rev-vdW-DF2 run on CdH2O2 in P-3m1, trigonal, uniaxially strained by +3% along [11-20] finished: electron band mass = 0.31 m_0
r2SCAN run on delta-B2H8Mg, +1% biaxial strain parallel to (100) finished: electron band mass = 0.61 m_0
PBE run on Cd2Mg2SeTe3 in Amm2, orthorhombic finished: electron band mass = 0.12 m_0
PBE run on GaInO6Y2 in P-6m2, hexagonal finished: electron band mass = 0.37 m_0
SCAN run on AlN2Sc in P4/mmm, tetragonal, +1.5% shear, axes [100] and [001] finished: electron band mass = 0.28 m_0
PBE run on GeS3SeSn in P1, triclinic, -1.5% strain along [001], no Poisson relaxation finished: electron band mass = 0.31 m_0
PBE run on MgCd3S3Se in Pm, on the lattice of MgZn3S3Se finished: electron band mass = 0.18 m_0
PBE run on LaLuO6Sc2 in P-3m1, trigonal finished: electron band mass = 0.97 m_0
GLLB-SC run on LiBr in Fm-3m, on the lattice of LiCl finished: electron band mass = 0.35 m_0
LDA run on Al4SSe3 in P3m1, trigonal finished: electron band mass = 0.48 m_0
LDA run on S5SeSn3 in P3m1, trigonal, -2.25% equibiaxial strain in (0001), other strain components zero finished: electron band mass = 0.29 m_0
PBEsol run on CdSeTe5Zn5 in P3m1, trigonal, +1.6% biaxial strain parallel to (11-20) (remark: doubtful: the gap is so narrow that the bands may be inverted) finished: electron band mass = 0.07 m_0
RPBE run on vacancy-ordered double perovskite cesium platinum iodide finished: electron band mass = 0.42 m_0
LDA run on PbTiBr6, sheet, +1.6% uniaxial strain along a shortest lattice vector (remark: doubtful) finished: electron band mass = 2.24 m_0
SCAN run on LuTaO4 in Cmmm (remark: doubtful) finished: electron band mass = 0.92 m_0
PBEsol run on Mg2GeO4 in Fd-3m, -1% biaxial strain in the (110) plane finished: electron band mass = 0.33 m_0
LDA run on proustite (silver thioarsenite) finished: electron band mass = 0.45 m_0
PBE run on Al2InN4Sc in Pm, monoclinic, uniaxially strained by +3.6% along [010] finished: electron band mass = 0.24 m_0
PBEsol run on Mg2PbSeTe2 in Cm, monoclinic finished: electron band mass = 0.52 m_0
PBE+D3(BJ) run on zinc indium selenide in Ama2, orthorhombic finished: electron band mass = 0.10 m_0
WC run on Ge3O8Zr in C222, orthorhombic finished: electron band mass = 0.38 m_0
r2SCAN+D3(BJ) run on germanium tetrafluoride in I4/mmm, tetragonal, P = 2 GPa finished: electron band mass = 0.64 m_0
BLYP run on InGaZnO4 in R3m, -3.6% uniaxial strain along [0001] finished: electron band mass = 0.17 m_0; vs experimental value: unstrained InGaZnO4 (amorphous): electron mass 0.34 m_e
PBE run on orthorhombic perovskite barium metaplumbate, -1.5% strain along [100], no Poisson relaxation (remark: doubtful: the gap is so narrow that the bands may be inverted) finished: electron band mass = 0.66 m_0
WC run on CdMgO8Si2Zn2 in C2, monoclinic, -1.5% biaxial strain parallel to (010) finished: electron band mass = 0.35 m_0
PBEsol run on GaIn5Se4Te2, freestanding sheet, under an in-plane biaxial strain of -1.5% finished: electron band mass = 0.17 m_0
GLLB-SC run on Al5GaP6 in Cm, monoclinic (remark: doubtful) finished: electron band mass = 0.34 m_0
rVV10 run on C8GeSi7 in P3m1, trigonal, uniaxially strained by -1% along [0001] finished: electron band mass = 0.37 m_0
PBEsol run on monoclinic RbTaO3 in C2/m, +1.2% uniaxial strain along [010] (remark: doubtful) finished: electron band mass = 2.70 m_0
LDA run on cuprous oxide in Pn-3m, cubic, uniaxially strained by +2% along [110] finished: electron band mass = 1.01 m_0; vs experimental value: unstrained Cu2O (cuprite, Pn-3m): electron mass 0.99 m_e
PBEsol run on Ga3InP4 in R3m, rhombohedral, +0.8% biaxial strain parallel to (11-20) finished: electron band mass = 0.10 m_0
PBE+D3(BJ) run on Be4Br3I5 in P1, triclinic, -1.5% biaxial strain parallel to (001) finished: electron band mass = 0.91 m_0